Simulation summary

CoPt7Si2 (I4/mmm)
functional: PBEsol
mean atomic volume: 14.9 Å^3/atom

cyclohexasulfur (S)
functional: optPBE-vdW
mean atomic volume: 25.1 Å^3/atom
measured: volume = 23.56 Å³/atom (183 K, diffraction)

CuSbTe3 (Cmc21)
functional: HSE06
formation enthalpy: -0.09 eV per atom

Cr3WTi2C6 (C2/m), -4.5% uniaxial strain along [010]
functional: PBEsol
average DOS within approximately ±0.4 eV of the Fermi level: 0.642 states/eV per atom
spin polarization around the Fermi energy: 24.48 %
largest local magnetic moment (spin contribution): 0.812 Bohr magnetons
E_strained − E_unstrained: 28.98 meV/atom
σ (uniaxial, tension positive): -22.91 GPa